{"compound": "AgCuInGaSe4", "space_group": "I-4", "method": "DFT-HSE06", "theoretical band gap [eV]": 1.03}
{"compound": "cristobalite-type BPO4", "space_group": "I-4", "method": "DFT-r2SCAN", "volume [Å³ per atom]": 10.5, "experimental value": "volume = 10.38 Å³/atom (diffraction)"}
{"compound": "TiTa3Si2", "space_group": "F222", "method": "DFT-r2SCAN", "density [g/cm³]": 11.27, "energy above competing phases [meV/atom]": 10, "cohesive energy [eV/atom]": 6.96, "states at Fermi level [per eV per atom]": 0.65}
{"compound": "Nb3Co2Au3", "space_group": "P2/m", "method": "DFT-r2SCAN", "bulk modulus [GPa]": 170}
{"compound": "Sr5Cu12HgSi6Se24", "space_group": "C2", "method": "DFT-r2SCAN", "volume [Å³ per atom]": 23.8}
{"compound": "SrFeO4", "space_group": "I41/amd", "method": "DFT-r2SCAN", "bulk modulus [GPa]": 65}
{"compound": "Cu2V4O9", "space_group": "C2/c", "method": "r²SCAN+U", "density [g/cm³]": 5.22, "energy above competing phases [meV/atom]": 45}
{"compound": "Mn3Ta7O20", "space_group": "Cmmm", "method": "DFT-r2SCAN", "remark": "the magnetic order is undecided", "net magnetic moment [μB per atom]": 0.47}
{"compound": "Sr4LaAsSe4", "space_group": "I4/m", "system": "(310) surface", "method": "r²SCAN+rVV10", "surface energy [J/m²]": 0.56}
{"compound": "Na2ScGaSe4", "space_group": "P2/m", "method": "DFT-HSE06", "formation energy [eV per atom]": -1.35}
{"compound": "Li4Ba3Si2N6", "space_group": "C2/m", "method": "DFT-r2SCAN", "electronic permittivity by r2SCAN": 5.42}
{"compound": "Mn9Fe11Ge12", "space_group": "P-62m", "system": "double counting: fixed, kelvin: 600", "method": "r²SCAN+DMFT at 600 K with a fixed double counting", "magnetic ions' share of the states at the poorer edge of the gap by DMFT, taken as 0 if there is no gap or a wide band sets it [%]": 0.00}
{"compound": "BiCu2SbS4", "space_group": "Cm", "method": "r²SCAN+rVV10", "density [g/cm³]": 5.75, "energy above competing phases [meV/atom]": 49, "cohesive energy [eV/atom]": 3.56}
{"compound": "Fe4Ni3Pt2", "space_group": "I4/mmm", "method": "DFT-r2SCAN", "remark": "the magnetic order is undecided", "largest atomic moment [μB]": 3.14, "magnetisation [T]": 1.54, "size of the spin polarisation at Fermi level [%]": 57, "lead of parallel spins over the best other order [meV per magnetic atom]": 2}
{"compound": "Cu13Ge2", "space_group": "P-1", "method": "DFT-r2SCAN", "net magnetic moment [μB per atom]": 0.00}
{"compound": "NiPd2Te2", "space_group": "C2", "method": "DFT-r2SCAN", "bulk modulus [GPa]": 89}
{"compound": "V4Mo2C5", "space_group": "C2/m", "method": "DFT-r2SCAN", "net magnetic moment [μB per atom]": 0.00}
{"compound": "BaCaSi2N4", "space_group": "P21/c", "system": "(100) surface", "method": "r²SCAN+rVV10", "semilocal ionisation energy [eV]": 1.54, "semilocal electron affinity [eV]": -2.20}
{"compound": "Ba2GeSiN4", "space_group": "Cmc21", "method": "DFT-r2SCAN", "net magnetic moment [μB per atom]": 0.00}
{"compound": "MnGa4", "space_group": "Im-3m", "method": "DFT-r2SCAN", "largest atomic moment [μB]": 1.90, "magnetisation [T]": 0.00, "size of the spin polarisation at Fermi level [%]": 0.00, "lead of parallel spins over the best other order [meV per magnetic atom]": -148, "experimental value": "ordered moment = 0.8 μB (cubic PtHg4 type, for Mn, 1.5 K, neutron powder diffraction)"}
{"compound": "TaRu3", "space_group": "P-6m2", "method": "DFT-r2SCAN", "formation energy [eV per atom]": 0.04}
{"compound": "Zr7VNi8As8", "space_group": "Pm", "method": "DFT-r2SCAN", "shear modulus [GPa]": 72, "Young's modulus [GPa]": 190}
{"compound": "Ti4Pt2B9", "space_group": "P3m1", "system": "(0001) surface", "method": "DFT-r2SCAN", "surface energy [J/m²]": 1.95}
{"compound": "Ba4Al6O12Te", "space_group": "I-43m", "method": "DFT-HSE06", "theoretical band gap [eV]": 3.71}